First-principles data

Compound & Symmetry & Case & observed & Theory & Remark & Result \\
\hline
MoSrF$_6$ & P312, #149 & neutral point defect Li$_{\mathrm{i}}$, 24-atom cell & - & HSE06 & - & calculated largest energy gap near the Fermi level 3.984 eV; calculated E$_{LUMO}$ − E$_{HOMO}$ 0.000 eV; net spin magnetisation per cell 7 μ_B; largest on-site spin moment 1.506 μ_B \\
TiO2-II & Pbcn & Sc substituting for Ti, 1 in 16 & TiO2 (Pbcn): optical gap 3.18 eV (nanostructure, roughly, taken as an indirect gap, at an unstated temperature, by EELS and diffuse reflectance, on a nanocrystalline powder) & PBEsol & - & calculated largest energy gap near the Fermi level 2.710 eV; calculated E$_{LUMO}$ − E$_{HOMO}$ 0.000 eV \\
HgZn2Se3 & Cc & Bi substituting for Hg, 1 in 6 & - & LDA & - & calculated largest energy gap near the Fermi level 0.475 eV; calculated E$_{LUMO}$ − E$_{HOMO}$ 0.000 eV \\
GaLiO$_2$ & I-42d, #122 & neutral point defect Vac$_{\mathrm{O}}$, 32-atom cell & undoped GaLiO2 (orthorhombic, Pna21): band gap 5.6 eV & r²SCAN & - & calculated largest energy gap near the Fermi level 3.320 eV; calculated E$_{LUMO}$ − E$_{HOMO}$ 3.320 eV \\
Al$_4$GaIn$_3$N$_8$ & Cm, #8 & - & - & B3LYP & - & calculated largest energy gap near the Fermi level 2.773 eV; calculated E$_{LUMO}$ − E$_{HOMO}$ 2.773 eV \\
Pb$_8$S$_3$SeTe$_4$ & R-3m, #166 & - & - & HSE06 & - & calculated largest energy gap near the Fermi level 0.999 eV; calculated E$_{LUMO}$ − E$_{HOMO}$ 0.999 eV \\
RuLaBa$_2$O$_6$ & P-1, #2 & neutral point defect La$_{\mathrm{Ba}}$, 30-atom cell & - & r2SCAN0 & not the ground state; doubtful & calculated largest energy gap near the Fermi level 1.145 eV \\
monazite LaPO$_4$ & - & neutral point defect Vac$_{\mathrm{La}}$, 24-atom cell & undoped LaPO4 (P21/c): optical gap 8.0 eV (host exciton creation energy near 10 K) & HSE06 & - & calculated largest energy gap near the Fermi level 5.414 eV; calculated E$_{LUMO}$ − E$_{HOMO}$ 0.860 eV; net spin magnetisation per cell 3 μ_B; largest on-site spin moment 0.546 μ_B \\
CaS$_2$O$_6$ & - & sheet & - & LDA & - & calculated largest energy gap near the Fermi level 6.054 eV; calculated E$_{LUMO}$ − E$_{HOMO}$ 6.054 eV \\
stannite-type HgCu$_2$GeS$_4$ & - & point defect Te$_{\mathrm{Ge}}$, 1 in 4 & undoped HgCu2GeS4 (high-temperature orthorhombic, Pmn21): band gap 1.6 eV & PBE0+SOC & - & calculated largest energy gap near the Fermi level 1.676 eV; calculated E$_{LUMO}$ − E$_{HOMO}$ 1.676 eV \\
Zn$_3$S$_2$Te & Imm2, #44 & - & - & LDA & - & calculated largest energy gap near the Fermi level 0.964 eV; calculated E$_{LUMO}$ − E$_{HOMO}$ 0.964 eV \\
Mg2BeCd3Te6 & P3m1 & neutral Te vacancy (site 6 of 6), 48-atom cell & - & DD-RSH-CAM & - & calculated largest energy gap near the Fermi level 1.531 eV; calculated E$_{LUMO}$ − E$_{HOMO}$ 1.531 eV \\
GeSb4Se7 & P-3m1 & S substituting for Se (site 1 of 4), 1 in 21 & - & HLE17 & - & calculated largest energy gap near the Fermi level 0.574 eV; calculated E$_{LUMO}$ − E$_{HOMO}$ 0.574 eV \\
Pb$_2$NaKBr$_6$ & R3, #146 & point defect Al$_{\mathrm{Pb}}$ (site 1 of 2), 1 in 6 & - & HSE06 & - & calculated largest energy gap near the Fermi level 2.134 eV; calculated E$_{LUMO}$ − E$_{HOMO}$ 0.439 eV; net spin magnetisation per cell 1 μ_B; largest on-site spin moment 0.358 μ_B \\
Th$_3$N$_4$ & R-3m, #166 & point defect La$_{\mathrm{Th}}$ (4-fold site), 1 in 21 & undoped Th3N4 (R-3m): band gap 1.7 eV & HSE06 & - & calculated largest energy gap near the Fermi level 2.325 eV; calculated E$_{LUMO}$ − E$_{HOMO}$ 0.000 eV \\
chalcopyrite AgGaSe2 & I-42d & Sn substituting for Ag, 1 in 8 & undoped AgGaSe2 (I-42d): band gap 1.7 eV (optical absorption edge) & HSE06 & - & calculated largest energy gap near the Fermi level 0.589 eV; calculated E$_{LUMO}$ − E$_{HOMO}$ 0.000 eV \\
Ti$_2$CaSrN$_4$ & P4mm, #99 & point defect C$_{\mathrm{N}}$ (site 3 of 3), 1 in 16 & - & HSE06 & - & calculated largest energy gap near the Fermi level 1.550 eV; calculated E$_{LUMO}$ − E$_{HOMO}$ 0.000 eV \\
SnSi$_4$ & I-4m2, #119 & point defect As$_{\mathrm{Si}}$ (site 5 of 5), 1 in 40 & - & MS-PBEl & - & calculated largest energy gap near the Fermi level 0.269 eV; calculated E$_{LUMO}$ − E$_{HOMO}$ 0.000 eV \\
Sc$_2$BaO$_4$ & I4$_1$/amd, #141 & - & - & r2SCAN0 & - & calculated largest energy gap near the Fermi level 5.950 eV; calculated E$_{LUMO}$ − E$_{HOMO}$ 5.950 eV \\
In3Al3N5P & Cm & Ge substituting for Al (site 2 of 3), 1 in 9 & - & HSE06 & - & calculated largest energy gap near the Fermi level 0.325 eV; calculated E$_{LUMO}$ − E$_{HOMO}$ 0.000 eV \\
ZnTe & - & point defect Ti$_{\mathrm{Zn}}$, 1 in 16 & undoped ZnTe (F-43m): band gap 2.26 eV (bulk) & r²SCAN & - & calculated largest energy gap near the Fermi level 0.994 eV; calculated E$_{LUMO}$ − E$_{HOMO}$ 0.994 eV \\
PbTiSr$_2$O$_6$ & P2$_1$/c, #14 & neutral point defect Vac$_{\mathrm{O}}$ (site 1 of 3), 40-atom cell & - & DD-RSH-CAM & - & calculated largest energy gap near the Fermi level 3.074 eV; calculated E$_{LUMO}$ − E$_{HOMO}$ 3.074 eV \\
Ag$_2$H$_2$OFI & P2$_1$, #4 & point defect S$_{\mathrm{F}}$, 1 in 4 & - & BLYP+D3(BJ) & - & calculated largest energy gap near the Fermi level 1.038 eV; calculated E$_{LUMO}$ − E$_{HOMO}$ 0.105 eV \\
Be4CdZn3Te8 & P3m1 & Bi substituting for Zn (site 2 of 3), 11.1% Bi & - & HSE06 & - & calculated largest energy gap near the Fermi level 1.560 eV; calculated E$_{LUMO}$ − E$_{HOMO}$ 0.000 eV \\